When LuFe2 (Fd-3m) is measured, the ordered moment is 1.67 μB (for Fe, polarized neutron scattering). With r2SCAN meta-GGA, we obtain for C15 LuFe2 (Fd-3m) a Lu spin magnetic moment ms of 0.47 μ_B and a Fe spin magnetic moment ms of 2.51 μ_B.